First-principles data

formula  space group  system  theory  remark  highest zone-center phonon [cm⁻¹]  experiment
monoclinic Ga2S2Te  Cc  uniaxially strained by +1.5% along [100]  PET-MAD-S 1.6 (machine-learned potential)  without LO-TO splitting  381  -
Ga4N2PAs  P3m1  -  DFT-PBEsol  without LO-TO splitting  599  -
hexagonal RbBaBi  P6_3/mmc  -  DFT (r2SCAN)  without LO-TO splitting  91  -
trigonal TiPtS3Te  P3m1  -  r2SCAN+rVV10  without LO-TO splitting  362  -
MgHfIrTl  F-43m  -  hybrid DFT (HSE06)  without LO-TO splitting  278  -
rhombohedral In6NP4As  R3  +2% equibiaxial strain in (0001), other strain components zero  GFN1-xTB (tight binding)  without LO-TO splitting  363  -
Ag2CuAsS4  I-42m  -  DFT (LDA)  without LO-TO splitting  333  -
orthorhombic Pb3Ge5  Amm2  +2.25% equibiaxial strain in (010), other strain components zero  PET-OMat-S (machine-learned potential)  doubtful: it relaxed to a cell whose proportions differ from the given one's by over 8%; without LO-TO splitting  229  -
orthorhombic HfPd3Au2  Cmmm  -  DFT-PBEsol  without LO-TO splitting  179  -
trigonal LaPbSbO6  P312  -  DFT-PBEsol  without LO-TO splitting  635  -
triclinic Mg6SO3Se2  P1  +3% equibiaxial strain in (100), other strain components zero  DFT-PBEsol  without LO-TO splitting  508  -
β-GaSe  P6_3/mmc  uniaxially strained by -0.75% along [1-100]  rVV10  without LO-TO splitting  289  unstrained GaSe (hexagonal layered (beta), P63/mmc): highest zone-centre phonon 306.4 cm⁻¹ (single crystal, Raman scattering)
tetragonal ordered In0.75Ga0.25Sb  I-42m  -  PET-OMat-S (machine-learned potential)  without LO-TO splitting  187  -
trigonal ordered Cd0.25Mg0.75Se0.25Te0.75  P3m1  -  PET-MAD-S 1.6 (machine-learned potential)  without LO-TO splitting  304  -
monoclinic ScIn2AlO6  C2/m  -  SG4  without LO-TO splitting  693  -
tetragonal AuAgPb4  P4/mmm  -  DFT-PBEsol  without LO-TO splitting  111  -